Simulation summary

DFT (r2SCAN) run on K3Mn2O2F7 (C2/c) finished: largest spin moment on one atom = 2.580 μB
DFT-PBE run on CrAgSi (Pnma) finished: largest spin moment on one atom = 3.010 μB
RPBE run on rhombohedral MnSbO3 (R3m), under biaxial strain of -3% in the (0001) plane, other dimensions fixed finished: largest spin moment on one atom = 3.652 μB
DFT-PBE run on rhombohedral Fe2S3O12 finished: largest spin moment on one atom = 3.975 μB; vs experiment: Fe2S3O12 (monoclinic, P21/c): ordered moment = 4.52 μB (for Fe, 4.2 K, both Fe sites constrained equal, powder neutron diffraction)
DFT (r2SCAN) run on cubic Ba2YVO6 (Fm-3m) finished: largest spin moment on one atom = 0.000 μB
DFT (r2SCAN) run on β-Mn2V2O7 (C2/m), +1.5% uniaxial strain along [100] finished: largest spin moment on one atom = 4.381 μB, energy relative to the unstrained cell = 0.645 meV/atom, uniaxial stress, positive in tension = 1.063 GPa; vs experiment: unstrained Mn2V2O7 (alpha, triclinic, P-1): ordered moment = 5.19 μB (single crystal, for Mn, 4 K, single-crystal neutron diffraction refinement)
hybrid DFT (HSE06) run on tetragonal Pb2BiVO6 (P4/mmm) (remark: not the ground state) finished: largest spin moment on one atom = 0.773 μB
DFT (LDA) run on tetragonal Sr2TiRuO6 (P4/mmm) (remark: doubtful) finished: largest spin moment on one atom = 0.001 μB
DFT (r2SCAN) run on RbCrSi3O8 (P-1) finished: largest spin moment on one atom = 2.830 μB
DFT-PBE run on orthorhombic MnRhSi (Pnma) finished: largest spin moment on one atom = 3.340 μB
DFT (r2SCAN) run on monoclinic CrSO4F (C2/c) finished: largest spin moment on one atom = 2.850 μB
AM05 run on MnSe (F-43m), spins alternating (001) planes finished: largest spin moment on one atom = 3.955 μB